Highest zone-center phonon (calculated without LO-TO splitting), by material and method

YAsO4 (I41/amd): calculated: r2SCAN meta-GGA 679.2 cm⁻¹; DFT (PBEsol) 642.4 cm⁻¹; SevenNet-0 (machine-learned potential) 630.5 cm⁻¹ | expt.: 888 cm⁻¹ (powder, Raman); 896 cm⁻¹ (Raman)
Fe(IO3)3 (P63): calculated: r2SCAN meta-GGA 828 cm⁻¹ | expt.: 831 cm⁻¹ (Raman spectroscopy at ambient conditions)
ZnAl2O4 spinel (Fd-3m): calculated: r2SCAN meta-GGA 781 cm⁻¹; PBE0 786 cm⁻¹; HSE06 hybrid DFT 785 cm⁻¹ | expt.: 758 cm⁻¹ (single crystal, Raman)
CsI3 (Pnma): calculated: r²SCAN+rVV10 151 cm⁻¹ | expt.: 149 cm⁻¹ (far-IR spectroscopy)
CrVO4-III: calculated: r²SCAN+U 943 cm⁻¹; r2SCAN meta-GGA 938 cm⁻¹ | expt.: 930 cm⁻¹ (powder, Raman spectroscopy)
orthorhombic KNbO3: calculated: DFT (PBEsol) 574.4 cm⁻¹; DFT (PBE) 604.9 cm⁻¹; r2SCAN meta-GGA 602.9 cm⁻¹ | expt.: 601 cm⁻¹ (orthorhombic perovskite, ceramic, Raman); 600 cm⁻¹ (orthorhombic perovskite, ceramic, 300 K, Raman); 602 cm⁻¹ (orthorhombic perovskite, ceramic, 300 K, Raman scattering)
Cs2AgInCl6 double perovskite: calculated: DFT (PBE) 255.5 cm⁻¹; HSE06 hybrid DFT 280.6 cm⁻¹; DFT (PBEsol) 275.9 cm⁻¹ | expt.: 298 cm⁻¹ (powder, Raman spectroscopy)
pyrochlore Cd2Os2O7: calculated: r2SCAN meta-GGA 803 cm⁻¹ | expt.: 774 cm⁻¹ (roughly, at 15 K, by Raman scattering, on a single crystal); 774.3 cm⁻¹ (cubic pyrochlore, single crystal, 15 K, Raman scattering)
YCrO4 (I41/amd): calculated: r²SCAN+U 895 cm⁻¹ | expt.: 863.1 cm⁻¹ (powder, Raman); 863 cm⁻¹ (by Raman scattering, on a powder)
cubic Cs2AgSbCl6: calculated: DFT (PBE) 252.1 cm⁻¹ | expt.: 288 cm⁻¹ (powder, Raman)
Pb2MgTeO6 (Fm-3m): calculated: HSE06 hybrid DFT 789 cm⁻¹; DFT (PBE) 728.5 cm⁻¹; r2SCAN meta-GGA 769.8 cm⁻¹ | expt.: 761 cm⁻¹ (powder, Raman)
half-Heusler TiCoSb (F-43m): calculated: DFT (PBE) 251.2 cm⁻¹; DFT (PBEsol) 264 cm⁻¹; PET-OMAD-S (machine-learned potential) 248.5 cm⁻¹ | expt.: 264 cm⁻¹ (half-Heusler, 300 K, Raman spectroscopy)